First-principles data

- trigonal Ga4NP2Sb (P3m1, trigonal): r2SCAN mean atomic volume 19.9 Å3/atom
- monoclinic Sn2Ta2O7 (C2/m, monoclinic): SevenNet-l3i5 (machine-learned potential) mean atomic volume 14.0 Å3/atom; vs experiment: Sn2Ta2O7 (Fd-3m): volume = 13.04 Å³/atom (diffraction)
- trigonal Tl2ZrF6 (P-3m1, trigonal): vdW-DF2 mean atomic volume 18.0 Å3/atom
- rhombohedral LiBiS2 (R-3m, rhombohedral), +1.5% biaxial strain in the (0001) plane: r2SCAN+D4 mean atomic volume 21.5 Å3/atom
- orthorhombic Hg3ZnSeTe3 (Pmm2, orthorhombic), +0.8% biaxial strain in the (001) plane: GAM mean atomic volume 35.9 Å3/atom
- hexagonal InVSe2 (P-6m2, hexagonal): HISS mean atomic volume 20.8 Å3/atom
- triclinic Cd2HgS2Se (P1, triclinic): rVV10 mean atomic volume 24.3 Å3/atom
- trigonal Ga8N5P3 (P3m1, trigonal): BEEF-vdW mean atomic volume 15.0 Å3/atom
- LiNO3 (R32): HSE06 mean atomic volume 10.3 Å3/atom
- orthorhombic Ag3PS4 (Pmn21, orthorhombic): HISS mean atomic volume 21.8 Å3/atom; vs experiment: volume = 21.32 Å³/atom (diffraction)
- cubic TaMn4Ru (F-43m, cubic), -2% biaxial strain in the (111) plane: HISS mean atomic volume 11.7 Å3/atom
- tetragonal AuPd2In (I4/mmm, tetragonal): mBEEF mean atomic volume 16.4 Å3/atom
- cubic NbRuCuAl (F-43m, cubic): HSE06 mean atomic volume 14.3 Å3/atom
- CaSc2B2O7 (R32), at 2 GPa: MACE-MPA-0 (machine-learned potential) mean atomic volume 15.5 Å3/atom
- hexagonal CsZnSb (P-6m2, hexagonal): HSE06 mean atomic volume 37.0 Å3/atom
- tetragonal Ge2SiC (P-4m2, tetragonal): LDA mean atomic volume 16.0 Å3/atom
- AgAlS2 (P3m1), -2.4% biaxial strain in the (11-20) plane: SOGGA mean atomic volume 17.2 Å3/atom; vs experiment: unstrained AgAlS2 (P3m1): volume = 18.14 Å³/atom (diffraction)
- tetragonal Ga2CS (I-42d, tetragonal), -2.4% biaxial strain in the (100) plane: PBEsol+D3(BJ) mean atomic volume 15.2 Å3/atom
- rhombohedral ordered InAs0.2Sb0.8 (R3m, rhombohedral): r2SCAN+SOC mean atomic volume 33.8 Å3/atom
- rhombohedral In2Ga5Sb7 (R3m, rhombohedral): HSEsol mean atomic volume 29.7 Å3/atom
- tetragonal Hf2Ti2AsSb (I4mm, tetragonal): HSE06 mean atomic volume 18.6 Å3/atom
- Ta2Nb4Mo5W (Cm): HSEsol mean atomic volume 16.2 Å3/atom
- orthorhombic NbW3 (Immm, orthorhombic), at 8 GPa: MS-B86bl mean atomic volume 15.8 Å3/atom
- tetragonal Sc2PN (P4/mmm, tetragonal): r2SCAN mean atomic volume 15.2 Å3/atom